Simulation summary

NaBaSF [P4/nmm] by r2SCAN+D3(BJ)-ATM → wavenumber of the lowest-lying optical phonon at the Brillouin zone centre (negative if imaginary) 75.94 cm^-1, orientationally averaged electronic relative permittivity εr,∞ 3.456, polarization-averaged long-wavelength refractive index 1.859, linear birefringence (e-ray index minus o-ray index) -0.065
Tl4As3Bi [P-43m] by DFT-PBEsol → wavenumber of the lowest-lying optical phonon at the Brillouin zone centre (negative if imaginary) 16.64 cm^-1
ordered In0.5Ga0.25Al0.25Sb [R3m] by DFT-PBEsol → wavenumber of the lowest-lying optical phonon at the Brillouin zone centre (negative if imaginary) 28.75 cm^-1
NbAs [I41md], strained +3.6% in shear between [100] and [001] by PET-MAD-S 1.6 (machine-learned potential) → wavenumber of the lowest-lying optical phonon at the Brillouin zone centre (negative if imaginary) 145.7 cm^-1
moissanite-6H (SiC), ε_biax = -0.5% in the (10-10) plane by DFT-PBEsol → wavenumber of the lowest-lying optical phonon at the Brillouin zone centre (negative if imaginary) 139.1 cm^-1, orientationally averaged electronic relative permittivity εr,∞ 7.162, polarization-averaged long-wavelength refractive index 2.676 [observed: unstrained SiC (6H, P63mc): electronic permittivity = 6.52, refractive index = 2.7]
RuPtNiAl3 [P4mm] by SevenNet-l3i5 (machine-learned potential) → wavenumber of the lowest-lying optical phonon at the Brillouin zone centre (negative if imaginary) 60.78 cm^-1
defect chalcopyrite CdIn2Te4 by DFT-r2SCAN → wavenumber of the lowest-lying optical phonon at the Brillouin zone centre (negative if imaginary) 46.74 cm^-1, lattice thermal conductivity at 300 K, averaged over x, y and z 2.778 W m⁻¹ K⁻¹, lattice contribution to the thermal conductivity normal to the c axis at 300 K 2.564 W m⁻¹ K⁻¹, c-axis lattice thermal conductivity at 300 K 3.204 W m⁻¹ K⁻¹, Tr(κL)/3 at 300 K with zero isotopic mass variance 2.809 W m⁻¹ K⁻¹ [observed: thermal conductivity = 1.2 W/(m K) (300 K)]
ordered InP0.2Sb0.8 [R3m] by PET-OMat-S (machine-learned potential) → wavenumber of the lowest-lying optical phonon at the Brillouin zone centre (negative if imaginary) 19.13 cm^-1
ordered Hf0.5Ti0.5SeTe [P3m1] by r2SCAN+rVV10 → wavenumber of the lowest-lying optical phonon at the Brillouin zone centre (negative if imaginary) 22.10 cm^-1
Mg3ZnO4 [Cmmm], +2% biaxial strain in the (001) plane by DFT-PBEsol → wavenumber of the lowest-lying optical phonon at the Brillouin zone centre (negative if imaginary) 147.0 cm^-1, lattice thermal conductivity at 300 K, averaged over x, y and z 13.39 W m⁻¹ K⁻¹, Tr(κL)/3 at 300 K with zero isotopic mass variance 13.76 W m⁻¹ K⁻¹
SrFeIrP2 [I-4m2] by MACE-MPA-0 (machine-learned potential) → wavenumber of the lowest-lying optical phonon at the Brillouin zone centre (negative if imaginary) 90.58 cm^-1
BrF5 [Cmc21] by r2SCAN+D3(BJ) → wavenumber of the lowest-lying optical phonon at the Brillouin zone centre (negative if imaginary) -33.02 cm^-1